* defect chalcopyrite Ga₂HgSe₄: PET-OMAD-S (machine-learned potential) mean atomic volume 25.3 Å³ per atom
* CdO₃Sn (space group Cm), +1% equibiaxial strain in (100): HSE06@PBE theoretical VBM–CBM gap 1.78 eV [experiment: unstrained CdO3Sn (Pnma): optical gap = 3.0 eV (at an unstated temperature)]
* K2HgO2 (space group I4/mmm): HSE06@PBE theoretical minimum direct band gap 3.872 eV
* GeRu₄Si₃ (space group R3): PET-OMat-S (machine-learned potential) bulk modulus B_0 186 GPa